[SOGGA11] thallium tantalum selenide (Tl3TaSe4) (I-43m, cubic), on the lattice of Tl3TaS4: calculated band gap = 3.00 eV
[MACE-MPA-0 (machine-learned potential)] AlNi2 (Cmc21, orthorhombic): energy of formation = -0.35 eV/atom
[GFN1-xTB (tight binding)] SnSi5 (Imm2, orthorhombic), -1.5% uniaxial strain along [001]: energy relative to the unstrained cell = 1.267 meV/atom, uniaxial stress, positive in tension = -1.148 GPa
[DFT (LDA)] InTi2 (Cmcm, orthorhombic) (remark: doubtful: it includes the strain energy of another functional's geometry): energy of formation = -0.18 eV/atom
[DFT (LDA)] SnIn2MgAs4 (I-42m, tetragonal), at 2 GPa (remark: without LO-TO splitting): top optical phonon = 316 cm-1
[DFT-r2SCAN] CuHf3 (P4/mmm, tetragonal): calculated band gap = 0.00 eV
[SevenNet-l3i5 (machine-learned potential)] Mg4SSe3 (Amm2, orthorhombic): energy of formation = -1.28 eV/atom
[r2SCAN+rVV10] NiCuO2 (C2/m, monoclinic), +1% biaxial strain in the (001) plane, other dimensions held (remark: doubtful): largest spin moment on one atom = 1.559 μB, energy relative to the unstrained cell = 2.467 meV/atom, mean in-plane stress, positive in tension = 4.107 GPa
[rVV10] Pt2SnS4Se2 (P3m1, trigonal): calculated band gap = 0.23 eV
[DFT-PBEsol] CaSrPCl (P3m1, trigonal): energy of formation = -1.68 eV/atom
[PET-OMat-S (machine-learned potential)] Al4BAs3Bi2 (R3m, rhombohedral): lowest optical phonon at the zone centre (negative if imaginary) = 26.65 cm⁻¹
[SG4] CaYAgS3 (C2/m): energy of formation = -1.56 eV/atom
[rigid-ion Morse (force field)] Cu2SrO2 (I41/amd, tetragonal), +1% uniaxial strain along [001] (remark: doubtful: it relaxed to a cell whose proportions differ from the given one's by over 8%): energy relative to the unstrained cell = 0.681 meV/atom, uniaxial stress, positive in tension = 1.574 GPa
[DFT-r2SCAN] KBaAgVSe4 (I-4) (remark: without LO-TO splitting): top optical phonon = 321 cm-1
[SevenNet-l3i5 (machine-learned potential)] HgCd5Te6 (P31m, trigonal): energy of formation = -0.42 eV/atom
[SCAN] Hf3MgO4 (Pm-3m, cubic): volume = 11.3 Å³/atom
[DFT-HSE06] HfMoS2Te2 (P3m1): calculated band gap = 0.00 eV
[rSCAN] Al2CuPd (Fm-3m, cubic): volume = 13.6 Å³/atom
[DFT-r2SCAN] AlPt4Ge3 (Pm, monoclinic): density of states within about 0.4 eV of the Fermi level = 0.226 states/eV per atom, shear modulus (Hill average) = 68.73 GPa, Young's modulus (Hill average) = 181.2 GPa, highest zone-centre vibration of the computed cell = 355.0 cm⁻¹, Poisson's ratio (Hill average) = 0.318, longitudinal speed of sound in a polycrystal = 4.418 km/s
[DFT-r2SCAN] Al3P2As (Imm2, orthorhombic), +1.5% biaxial strain in the (100) plane: energy relative to the unstrained cell = 5.328 meV/atom, mean in-plane stress, positive in tension = 2.651 GPa
[DFT-HSE06] SnAuIn (F-43m, cubic): calculated band gap = 0.00 eV
[evGW@r2SCAN] YHOSe (P21/m, monoclinic): calculated band gap = 4.22 eV
[PET-OMat-S+D3(BJ) (machine-learned potential)] delta-gallium(II) selenide (P63mc, hexagonal), +1% uniaxial strain along [1-100] (remark: without LO-TO splitting): top optical phonon = 298 cm-1; vs expt.: unstrained GaSe (ε, P-6m2): highest zone-centre phonon 308.6 cm⁻¹ (298 K, A1' mode, Raman)
[PBEsol+D3(BJ)] aluminium nitride (AlN), -1.2% biaxial strain in the (10-10) plane: volume = 10.2 Å³/atom; vs expt.: unstrained AlN (P63mc): volume 10.43 Å³/atom (diffraction)